Simulation summary

tetragonal Rb4Tl4ZnTe5 (I-4) was studied in r2SCAN+rVV10, where its formation energy from the elements equals -0.68 eV/atom.
Within r²SCAN, trigonal SrPbFe4O8 (P31m) is found to have a formation energy from the elements of -1.83 eV/atom.
hexagonal Ta3S4 (P63/mmc) was studied in r2SCAN+rVV10, where its formation energy from the elements equals -1.12 eV/atom.
Within r²SCAN, tetragonal ZrW2Si6 (I4/mmm) (no spin) is found to have a formation energy from the elements of -0.32 eV/atom.
Within r²SCAN, Cs2NaFeF6 (Fm-3m) is found to have a formation energy from the elements of -2.94 eV/atom.
Within r2SCAN+rVV10, monoclinic Ag5Au3Hg4P8 (P2/m) is found to have a formation energy from the elements of -0.06 eV/atom.
monoclinic NaCuFe2Se3S (Cm) was studied in r²SCAN, where its formation energy from the elements equals -0.59 eV/atom.
tetragonal AlHTe (I4122) was studied in r²SCAN, where its formation energy from the elements equals -0.21 eV/atom.
Within r²SCAN, GdAu2 (Fddd) is found to have a formation energy from the elements of -0.74 eV/atom.
Within r2SCANh, SrPbTi2O6 (P4mm) is found to have a formation energy from the elements of -3.01 eV/atom.
Within PBE, cubic BaMg (Pm-3m) is found to have a formation energy from the elements of -0.06 eV/atom.
trigonal silver monoiodide (AgI) (P3m1) was studied in r2SCAN+D4, where its formation energy from the elements equals -0.25 eV/atom. Experiment gives AgI (phase not stated) a formation enthalpy of -61.68 kJ/mol, or -0.3196 eV/atom (298.15 K).
rhombohedral CrMoCl6 (R3) was studied in r2SCAN+rVV10, where its formation energy from the elements equals -1.42 eV/atom.
CsLiCl2 (P4/nmm) was studied in r2SCAN+rVV10, where its formation energy from the elements equals -2.23 eV/atom.
cubic perovskite cesium strontium trifluoride was studied in PBE, where its formation energy from the elements equals -3.41 eV/atom.
monoclinic LaMn3V4O12 (C2/m) was studied in PBE+U, where its formation energy from the elements equals -2.51 eV/atom.
Within HSE06, tetragonal indium(II) telluride (I4/mcm) is found to have a formation energy from the elements of -0.38 eV/atom. In the lab, it shows a formation enthalpy of -17.2 kcal/mol (298 K).
orthorhombic RaCa2Bi2 (Pnma) was studied in r2SCAN+rVV10, where its formation energy from the elements equals -1.02 eV/atom.
Within r²SCAN, tetragonal Cs4PtAu2 (I-42d) is found to have a formation energy from the elements of -0.24 eV/atom.
Within PBE, scheelite-type silver pertechnetate is found to have a formation energy from the elements of -1.12 eV/atom.
rhombohedral Ni4P7 (R3) was studied in r²SCAN, where its formation energy from the elements equals -0.27 eV/atom.
monoclinic CuTeSeBr (P21/c) was studied in r2SCAN+rVV10, where its formation energy from the elements equals -0.25 eV/atom.
SrPbO3 (R-3) was studied in r²SCAN, where its formation energy from the elements equals -1.91 eV/atom. Measurements on SrPbO3 (Pnma) find a formation enthalpy of -949.4 kJ/mol (powder, 298.15 K, isoperibol solution calorimetry in 6M HCl).
Within r²SCAN, rhombohedral thallium(I) orthovanadate (Tl3VO4) (R3m) is found to have a formation energy from the elements of -1.69 eV/atom.
hexagonal CsTaSe3 (P63mc) was studied in HSEsol, where its formation energy from the elements equals -1.12 eV/atom.
Within PBE, TbRhIn5 (P4/mmm) is found to have a formation energy from the elements of -0.43 eV/atom.
Within r²SCAN, triclinic NaSi2BO6 (P-1) is found to have a formation energy from the elements of -2.66 eV/atom.
Within r2SCAN+rVV10, orthorhombic rhodium(III) oxide hydroxide (RhO(OH)) (P212121) is found to have a formation energy from the elements of -1.06 eV/atom.
hexagonal TcCo2Pd2 (P63/mmc) was studied in r²SCAN, where its formation energy from the elements equals 0.06 eV/atom.
LiMnRe3O12 (Pm) was studied in PBE+U, where its formation energy from the elements equals -2.19 eV/atom.
monoclinic Sr2LaOsO6 (P21) was studied in r²SCAN, where its formation energy from the elements equals -2.66 eV/atom.
TiTaCo (Fddd) was studied in PBE, where its formation energy from the elements equals -0.24 eV/atom.